compound  symmetry  system  lab value  functional  volume [Å³ per atom]
BaO₉Ru₃Sr₂  P4/mmm, no. 123  -3% [100] uniaxial strain  -  GGA-PBE  13
rhombohedral lanthanum aluminum oxide  R3̄c, no. 167  -  volume = 11.05 Å³/atom (diffraction)  r²SCAN  11
AuCu₂PdSn₂  I4mm, no. 107  -  -  PET-OMat-S (machine-learned potential)  18
Sc2InN3  C2/m  -  -  SevenNet-0 (machine-learned potential)  12
cubic strontium titanium oxide  Pm3̄m, no. 221  (001) plane strained biaxially by -0.8%  unstrained SrTiO3 (Pm-3m): volume = 11.85 Å³/atom (diffraction)  GGA-PBEsol  12
B2 RhTi  Pm3̄m, no. 221  -  RhTi (P4/mmm): volume = 14.95 Å³/atom (diffraction)  GGA-PBE  15
ordered Hf₀.₅Ti₀.₅Si  P2₁/m, no. 11  -1.6% [001] uniaxial strain  -  MACE-MPA-0 (machine-learned potential)  16
tungstic oxide  Pm3̄m, no. 221  -0.5% [110] uniaxial strain  unstrained WO3 (P21/c): volume = 13.22 Å³/atom (diffraction)  GGA-PBEsol  14
O₈TiV₂W  Pm, no. 6  -  -  MACE-MPA-0 (machine-learned potential)  11
AsGa₃NP  P3m1, no. 156  (112̄0) plane strained biaxially by -2.4%  -  GGA-PBEsol  18
ZrTi4Nb3N8  R3m  at 10 GPa  -  r²SCAN  10
Cl₃PSc₂  P4/mmm, no. 123  -  -  GGA-PBE  23
Cd₄PbTe₅  C2/m, no. 12  -  -  GGA-PBEsol  28
Au₄BiIn  R3, no. 146  (0001) plane strained biaxially by -1.5%  -  PET-OMat-S+D3(BJ) (machine-learned potential)  20
ordered Mg₂Ge₀.₅Si₀.₅O₄  C2/m, no. 12  -  -  GGA-PBE  10
In3PAsBi  Pm  -1.6% biaxial strain in the (001) plane  -  SevenNet-0 (machine-learned potential)  31
2H delafossite copper(I) aluminate  -  -  volume = 9.99 Å³/atom (diffraction)  GGA-PBEsol  10
hcp elemental silver  P6₃/mmc, no. 194  -  volume = 17.81 Å³/atom (diffraction)  RPBE  19
Al₂Cd₂InO₈Sc  Pm, no. 6  at p = 3 GPa  -  SevenNet-0 (machine-learned potential)  12
gamma-Co₂Zn₁₁  -  -  volume = 13.86 Å³/atom (296 K, diffraction)  GGA-PBEsol  13
Ba₂BiO₆Sc  P4/mmm, no. 123  -  -  SevenNet-l3i5 (machine-learned potential)  16
rutile vanadium(IV) oxide  -  (001) plane strained biaxially by +0.8%  unstrained VO2 (P42/mnm): volume = 9.77 Å³/atom (diffraction)  SevenNet-0 (machine-learned potential)  10
Ag₄AsF  R3̄m, no. 166  -  -  GGA-PBE  18
ordered Sn₀.₅Si₀.₅O₂  Cmmm, no. 65  -  -  GGA-PBE  10